First-principles data

cubic Laves phase TaCr2 by DFT-PBEsol → cell volume per atom 13.4 Å3/atom; vs observed: TaCr2 (P63/mmc): volume 14.11 Å³/atom (diffraction)
KLiZnGeAs4 (I-4) by r²SCAN+rVV10 → cell volume per atom 26.0 Å3/atom
Th4RhSn4 (P-43m) by DFT-r2SCAN → cell volume per atom 30.9 Å3/atom
Cs2Cd2AsI3 (P-4m2) by r²SCAN+rVV10 → cell volume per atom 39.7 Å3/atom
Y4Si3 (I-43d) by DFT-r2SCAN → cell volume per atom 24.3 Å3/atom
ZnInGa2AsS4 (P1) by r²SCAN+rVV10 → cell volume per atom 22.5 Å3/atom
NaSn2(PO4)3 (R-3) by DFT-r2SCAN → cell volume per atom 13.2 Å3/atom
lanthanum(III) tungstate (P-421m) by DFT-HSE06 → cell volume per atom 19.2 Å3/atom
Ta4V12Ge3C12As3 (Pmm2) by DFT-r2SCAN → cell volume per atom 11.7 Å3/atom
Co3Be2Al (P-3m1) by DFT-r2SCAN → cell volume per atom 9.5 Å3/atom
TmLuO2(O2) (P2/m) by r²SCAN+rVV10 → cell volume per atom 12.1 Å3/atom
CrSnO4F2 (C2/m) by r²SCAN+rVV10 → cell volume per atom 13.5 Å3/atom
Sc2Ta2AlC2Cl (P63/mmc) by DFT-r2SCAN → cell volume per atom 14.7 Å3/atom
LaAcCoAlO6 (F-43m) by DFT-r2SCAN → cell volume per atom 11.2 Å3/atom
ScZnPO (R-3m) by DFT-HSE06 → cell volume per atom 14.8 Å3/atom
ThMnB2 (Pnma) by DFT-r2SCAN → cell volume per atom 13.4 Å3/atom